DFT results

- TaNb₅S₆ (space group P3̄1m, No. 162), +2% biaxial strain in the (0001) plane: r²SCAN volume 15.9 Å³/atom
- defect chalcopyrite MgGa₂Se₄: MS1 volume 25.9 Å³/atom
- TiGeP₂O (space group Cc, No. 9): r²SCAN volume 20.5 Å³/atom
- Ni3AgAu2In6 (space group R-3), +3% biaxial strain in the (0001) plane: GGA-PBEsol volume 20.1 Å³/atom
- NiB₄ (space group R3̄m, No. 166), +2% biaxial strain in the (0001) plane: MACE-MPA-0 (machine-learned potential) volume 7.6 Å³/atom
- La₂Co₂PbSi (space group P4mm, No. 99): MACE-MPA-0 (machine-learned potential) volume 22.6 Å³/atom
- C₆Br₄O₆Ru₂ (space group C2/m, No. 12), at 1 GPa: rVV10 volume 18.2 Å³/atom
- Mg₂V₂O₇ (space group C2/m, No. 12): r2SCAN+D3(BJ) volume 11.9 Å³/atom; vs measured: Mg2V2O7 (P-1): volume 12.13 Å³/atom (diffraction)